Calculated properties

At the PET-MAD-S 1.6 (machine-learned potential) level, a neutral missing Ti atom (8-fold site) in Ti5Ge3 in P6_3/mcm, No. 193 (32-atom cell, Ti-rich growth conditions) shows an E_form of 2.4 eV. At the DFT (LDA) level, Al-site Ga in C16 Al2Cu (substituted fraction x = 1/16) (remark: doubtful: it includes the strain energy of another functional's geometry) shows a substitution energy E_sub of 0.2 eV. According to MACE-MPA-0+D3(BJ) (machine-learned potential), N-site O (next to 3 Sc and 3 Y) in YScAlN3 in P3m1, No. 156 (substituted fraction x = 1/12) has a substitution energy E_sub of -3.3 eV. According to DFT-PBEsol, a thin (110)-oriented layer of lanthanum monoselenide (LaSe) (thickness of about 8 Å, with substitution of the outermost La by Y) has a density of states N(E) averaged over approximately E_F ± 0.2 eV of 0.595 states/eV per atom. According to DFT-PBEsol, As substituting for S in a sheet of SnS2 (1 in 24) has a net μ_spin per cell of 1 Bohr magnetons and a largest on-site spin moment of 0.198 Bohr magnetons. At the DFT-PBE level, a thin (10-10)-oriented layer of molybdenum phosphide (MoP) (thickness of about 14 Å, with substitution of the outermost P by As) shows an average nearest-neighbor distance ⟨d_NN⟩ of 2.420 Å, a z_max − z_min of the atomic positions of 13.53 Å and a separation between a replacement atom and the closest atom in the rest of the thin film of 2.639 Å. According to DFT (r2SCAN), a free-standing 2D crystal of CdI2-type iron(II) bromide in P-3m1, No. 164 (5-layer slab) has a vacuum work function of 5.2 eV. According to DFT-PBEsol, a (0 1 0)-oriented ordered Si0.5Sn0.5 surface in Amm2, No. 38 (8.4 Å slab, dangling bonds saturated with H) has a conduction band minimum below the vacuum level of 3.5 eV. At the DFT (LDA) level, a (0 1 0)-oriented WIrO4 surface in Cmmm, No. 65 (6.6 Å thick film) shows an average nearest-neighbor distance ⟨d_NN⟩ of 1.956 Å, a film thickness (nucleus to nucleus) of 5.958 Å and a smallest interatomic separation of 1.934 Å. According to DFT (r2SCAN), the (11-20) surface of Sn3SSeTe in P3m1 (4.2 Å film) has a valence band maximum below the vacuum level of 4.9 eV. According to DFT-PBEsol, a (11-20)-oriented InScZnO4 surface in R3m, No. 160 (6.8 Å thick film) has a surface energy of 1.1 J m-2. At the DFT-PBE level, a (1 0 0)-oriented TaVN2 surface in Imm2, No. 44 (7.1 Å thick film) shows a calculated band-gap energy of 0.0 eV. According to DFT-PBEsol, a neutral missing Ge atom (site 1 of 2) in ordered Ge2.5Si0.5N4 in I-4, No. 82 (supercell of 28 atoms) (remark: doubtful) has a largest on-site spin moment of 0.258 Bohr magnetons. According to DFT-PBEsol, a neutral In-on-Ga antisite in In2GaSb3 in P3m1 (24-atom cell) has a mean outward displacement of first-shell atoms from the defect site of 0.113 Å and a maximum change in position of a host atom of 0.138 Å. At the DFT-PBEsol level, a (1 0 0)-oriented TiIrSi2 surface in Pmn2_1, No. 31 (7.8 Å thick film) shows an average nearest-neighbor distance ⟨d_NN⟩ of 2.428 Å, a film thickness (nucleus to nucleus) of 6.219 Å and a smallest interatomic separation of 2.298 Å. At the DFT-PBEsol level, YSeH in P-6m2 shows a unit cell dimension a of 3.793 Å and a c-axis length of 3.850 Å. When it is measured, a = 3.833 Å. According to DFT-PBE, the (001) surface of Fe2CoNi in Cmcm (6.2 Å film) has an average nearest-neighbor distance ⟨d_NN⟩ of 2.422 Å, a film thickness (nucleus to nucleus) of 4.192 Å and a smallest interatomic separation of 2.357 Å. According to PBE+D3(BJ)+SOC, a thin (0001)-oriented layer of bismuth (Bi) (≈8-Å-thick layer) (remark: doubtful) has a vacuum work function of 3.9 eV. At the rSCAN level, gallium selenide (GaSe) in P6_3/mmc, No. 194 shows a density of states N(E) averaged over approximately E_F ± 0.2 eV of 0.285 states/eV per atom and a mean magnitude of the group velocity on the Fermi surface of 8.355 10⁵ m/s. At the DFT-PBEsol level, a (11-20) film of TaN (about 7 Å thick, with V for the outermost Ta) (remark: doubtful) shows a largest on-site spin moment of 1.277 Bohr magnetons. According to DFT-PBE, the (11-20) surface of GeSnC2 in R3m (3.4 Å film) has a vacuum work function of 4.1 eV. At the DFT-PBEsol level, the (100) surface of Ti5C2N3 in C2/m (6.7 Å film) shows an average nearest-neighbor distance ⟨d_NN⟩ of 2.001 Å, a film thickness (nucleus to nucleus) of 6.027 Å and a smallest interatomic separation of 1.938 Å. At the HSE06@PBE level, germanium nitride (Ge3N4) in I-43d, No. 220 shows a calculated maximum gap around the Fermi energy of 2.974 eV and a calculated E_LUMO − E_HOMO of 2.974 eV. According to PET-MAD-S 1.6 (machine-learned potential), a (0 0 1)-oriented ordered Sc0.5Al0.5N surface in I4_1/amd, No. 141 (8.4 Å thick film) has a surface energy of 1.7 J m-2.